Calculated properties

compound & symmetry & system & measured & functional & remark & result \\
\hline
bcc Ta & - & - & volume = 18.01 Å³/atom (diffraction) & EAM (force field) & - & mean atomic volume 18 A^3/atom \\
Al3Ni9C & No. 123 & Pb substituting for Al (site 1 of 2), 8.33% Pb & - & DFT-HSE06 & doubtful: the average over energy may be far from the value at the Fermi level itself, and can even change the other way & DOS within ~0.4 eV of EF 0.357 states/eV per atom \\
ZnBeS2 & No. 31 & - & - & DFT-PBEsol & doubtful & hole conductivity effective mass (directional harmonic mean) 0.711 mₑ \\
NiV & No. 129 & - & - & DFT (LDA) & - & DOS within ~0.2 eV of EF 0.913 states/eV per atom; mean Fermi velocity ⟨vF⟩ 2.721 10⁵ m/s \\
Pt3O4 & No. 223 & - & - & HSE03 & - & DOS within ~0.4 eV of EF 0.405 states/eV per atom \\
Pt3Ir & No. 221 & neutral H interstitial, 32-atom cell & - & DFT (LDA) & - & DOS within ~0.4 eV of EF 1.382 states/eV per atom \\
CuNiCo & No. 99 & neutral Co antisite on the Ni site (next to 4 Cu and 8 Ni), 54-atom cell, from the pure elements & - & PET-OMat-S (machine-learned potential) & - & defect formation enthalpy ΔHf 0.2 eV \\
Pt4CaGe2 & No. 136 & - & - & MACE-MPA-0 (machine-learned potential) & without LO-TO splitting & highest phonon wavenumber at q = 0 (without LO–TO splitting) 221 1/cm \\
Zn3Cu2Ta & No. 123 & (110) facet, 4.0 Å film & - & DFT-r2SCAN & - & average nearest-neighbor distance 2.522 Å; geometric slab thickness excluding atomic radii 2.220 Å; smallest interatomic separation 2.468 Å \\
SrN & No. 12 & (001) facet, 19.9 Å film & - & DFT-PBEsol & - & E_vac − EF 1.7 eV \\
IrSrSi & No. 129 & neutral H interstitial, 24-atom cell, from the pure elements & - & optB88-vdW & - & defect formation enthalpy ΔHf -0.8 eV \\
ordered Cs0.5K0.5ScTe2 & No. 12 & - & - & BLYP & doubtful: it includes the strain energy of another functional's geometry & formation energy from the elements -1.4 eV atom⁻¹ \\
Cu2YbSi2 & - & film with its surfaces parallel to the (100) planes, about 8 Å thick, with Au for the outermost Cu & - & DFT-r2SCAN & - & DOS within ~0.2 eV of EF 0.395 states/eV per atom \\
SnHfS2 & No. 166 & - & - & DFT-HSE06 & doubtful: it includes the strain energy of another functional's geometry & formation energy from the elements -1.2 eV atom⁻¹ \\
Sn4HfS2Se8 & No. 156 & - & - & r2SCAN+D3(BJ) & - & cell length a 3.778 Å; lattice parameter c 30.84 Å \\
ScTeSe4 & C2/m & - & - & rVV10 & - & DOS within ~0.2 eV of EF 0.523 states/eV per atom; Voigt–Reuss–Hill shear modulus 10.00 GPa; Young's modulus (Voigt–Reuss–Hill average) 27.49 GPa; ν (Hill average) 0.374 \\
CuAu & No. 221 & (110) facet, 10.8 Å film & - & EAM (force field) & - & surface energy 1.3 J/m2 \\
Zr8NO3 & No. 12 & neutral Zr vacancy (site 1 of 3), 36-atom cell & - & DFT-PBEsol & - & DOS within ~0.4 eV of EF 0.596 states/eV per atom \\
RhTi7 & No. 71 & (100) facet, 6.1 Å film & - & HISS & doubtful: it includes the strain energy of another functional's geometry & surface energy 2.2 J/m2 \\
TiCaSb2 & No. 166 & Zr substituting for Ti, 1 in 7 & - & DFT-r2SCAN & - & DOS within ~0.4 eV of EF 0.395 states/eV per atom \\
BiIrTh & No. 216 & (110) facet, 12.0 Å film & - & r2SCAN+SOC & - & surface energy 1.1 J/m2 \\
CaPbSn2O6 & Amm2 & - & - & DFT-PBEsol & - & formation energy from the elements -1.8 eV atom⁻¹ \\
ordered BaCuP0.5Sb0.25As0.25 & No. 44 & - & - & AM05 & doubtful: it includes the strain energy of another functional's geometry & energy of mixing ΔE_mix (reference states: Ba2Cu2PAs and Ba2Cu2PSb, both in space group P-6m2) 1.423 meV atom⁻¹ \\
Mn2YPN & No. 63 & - & - & DFT-HSE06 & - & calculated band gap 0.0 eV \\
ordered Cd0.2Zn0.8S0.6Se0.4 & No. 119 & (100) facet, 7.8 Å film & - & DFT-HSE06 & - & ionization potential (IP) 6.1 eV \\
ordered AlP0.2As0.4Sb0.4 & No. 160 & neutral Sb antisite on the P site, 70-atom cell, from the pure elements & - & DFT-HSE06 & doubtful: it includes the strain energy of another functional's geometry & defect formation enthalpy ΔHf 0.6 eV \\
Ge2SiN4 & I-42d & Al substituting for Ge, 12.5% Al & - & DFT-r2SCAN & - & cell length a 6.733 Å; lattice parameter c 6.608 Å; doped-site bond distance d_avg, averaged over the 4 nearest neighbours 1.862 Å; per-atom volume change ΔV/V0 0.132 % \\
Zr2O & - & film with its surfaces parallel to the (010) planes, about 8 Å thick, with Hf for the outermost Zr & - & DFT-PBEsol & - & DOS within ~0.2 eV of EF 1.012 states/eV per atom \\
ordered SrAg2Sb0.5As1.5 & No. 115 & neutral As vacancy (8-fold site), 30-atom cell & - & OFR2 & - & DOS within ~0.4 eV of EF 0.247 states/eV per atom \\
Ba6PdAg5 & Cmmm & (010) surface, 16.7 Å film & - & DFT-PBEsol & - & E_vac − EF 2.4 eV \\
ordered Ta0.75Nb0.25Mo & No. 123 & - & - & TM & - & DOS within ~0.4 eV of EF 0.747 states/eV per atom \\
MgTi2Pt2 & P4/mbm & (100) surface, 11.3 Å film & - & DFT-HSE06 & - & E_vac − EF 4.1 eV \\